Simulation summary

At the DFT (LDA) level, spessartine garnet Al2Mn3Si3O12 (remark: in its own antiferromagnetic order) shows a net spin moment of 0.0 μB per atom.
According to r²SCAN+rVV10, cubic Laves phase Ru2La has a net spin moment of 0.1 μB per atom.
At the DFT-PBE level, CoF2 (cobalt(II) fluoride) in P42/mnm (remark: in its own antiferromagnetic order) shows a net spin moment of 0.0 μB per atom.
Measurements on Rh2Gd (Fd-3m) find a saturation moment per atom of 2.343 μB (magnetisation in fields up to 50 kOe). At the BEEF-vdW level, Rh2Gd in Fd-3m shows a net spin moment of 2.3 μB per atom.